DFT results

crystal; symmetry; system; method; remark; result; experiment
Na3N; P6/mmm; -; AM05; -; ΔEf 0.20 eV atom⁻¹; -
Janus SnSSe; P3m1; -; PBE+D3; -; hole conductivity effective mass (directional harmonic mean) 0.658 mₑ; -
2H-niobium diselenide; -; ultrathin sheet, thickness 1 layer; PET-OMat-S (machine-learned potential); doubtful: it includes the strain energy of another functional's geometry; ΔEf -0.84 eV atom⁻¹; -
Pb₃ZrTi₂O₉; Pmm2; neutral oxygen vacancy defect (site 4 of 6), 30-atom supercell, elemental reference states; PBE; -; defect formation energy 4.90 eV; -
C54 titanium disilicide; -; (010) surface, 8.3-Å-thick slab; MACE-MPA-0 (machine-learned potential); -; surface energy σ 2.00 J/m2; -
In₂GaAl₂As₅; R3m; -; r²SCAN+rVV10; doubtful: it includes the strain energy of another functional's geometry; ΔEf -0.45 eV atom⁻¹; -
CoPd; P6̄m2; -; r²SCAN; -; magnetization M 1.16 μB/atom; CoPd (Fm-3m): saturation moment per atom = 1.16 μB (extrapolated to 0 K and infinite field, magnetic induction)
α-germanium monosulfide; -; ultrathin sheet, thickness 1 layer; rev-vdW-DF2; -; computed lowest direct bandgap 1.628 eV; bulk GeS (Pnma): smallest direct gap = 1.7 eV (single crystal, 20 K, photoreflectance)
carbon; -; substitutional silicon impurity in a sheet, with 1.85% silicon; PBE; -; "separation of the outermost nuclei along the surface normal 1.494 Å; mean distance between the dopant and its 3 nearest neighbours 1.775 Å; relative change in area per atom 0.574 %"; -
Hf₃ZrS₈; C2/m; neutral hafnium vacancy defect (site 2 of 2), supercell size: 24 atoms; PBE+D3(BJ); doubtful: the moment doesn't fit the electron count, so bands are partly filled on this k-mesh; "cell spin magnetic moment 0.801 μ_B; max. atomic spin moment ms 0.105 μ_B"; -
PtAu; P4/mmm; (110) surface, 12.1-Å-thick slab; optB88-vdW; doubtful: it includes the strain energy of another functional's geometry; surface energy σ 1.60 J/m2; -
cubic strontium titanate; Pm3̄m; neutral antisite titanium on the strontium sublattice, 40-atom supercell, elemental reference states; PBEsol; -; defect formation energy 4.99 eV; -
HfTi₂ZrO₈; P422; -; PBE; doubtful: it includes the strain energy of another functional's geometry; energy relative to the composition-weighted average of Hf₃ZrO₈ and Ti₃ZrO₈ in their P4̄2m forms -44.08 meV atom⁻¹; -
YScN₂; P4/mmm; (110) surface, 4.7-Å-thick slab; LDA; doubtful: it includes the strain energy of another functional's geometry; surface energy σ 1.20 J/m2; -
BeZnO2; P3m1; (11-20) surface, 7.4 Å film; PBE; -; electron affinity χ 3.54 eV; -
Rh; Fm-3m; (111) surface, 8.8 Å film; rev-vdW-DF2; -; WF 5.47 eV; work function = 5.46 eV (single crystal, (111) face, recommended value from a review of measurements)
2H-MoTe2; P63/mmc; sheet, 4 layers; r²SCAN+rVV10; -; conduction-band effective mass 0.53 mₑ; -
YPt₂Ga₂; I4/mmm; (100) surface, 6.2-Å-thick slab; PET-OMAD-S (machine-learned potential); -; surface energy σ 1.45 J/m2; -
W₄Ge₃Si₅; Cm; neutral hydrogen at an interstitial site, 36-atom supercell, elemental reference states; r²SCAN; doubtful: it includes the strain energy of another functional's geometry; defect formation energy 1.45 eV; -
tetragonal BaNi2As2; I4/mmm; (100) surface, 4.2 Å film; PBE; -; WF 4.42 eV; -
Ta4WC5; Immm; -; PBEsol; -; "cell parameter a 3.127 Å; unit-cell parameter b 4.417 Å; c-axis length 15.65 Å; D_calc 14.87 g/cc; mean distance to the closest neighbouring atom 2.205 Å; min. internuclear distance 2.198 Å"; -
Na2Cd3SeS3; R3m; -; PBEsol; -; "hole conductivity effective mass (directional harmonic mean) 0.439 mₑ; energy relative to the composition-weighted average of Na₂Cd₃S₄ and Na₂Cd₃Se₄ in their P4̄3m forms 0.458 meV atom⁻¹"; -
Pb₂Mg₃As₂O₂; I4/mmm; neutral magnesium self-interstitial, 36-atom supercell, elemental reference states; r²SCAN+rVV10; doubtful: it includes the strain energy of another functional's geometry; defect formation energy 1.95 eV; -
Ge₂SSe₃; C2; arsenic on the selenium site (site 1 of 2), with 8.33% arsenic; r²SCAN; -; "cell spin magnetic moment 1 μ_B; max. atomic spin moment ms 0.344 μ_B"; -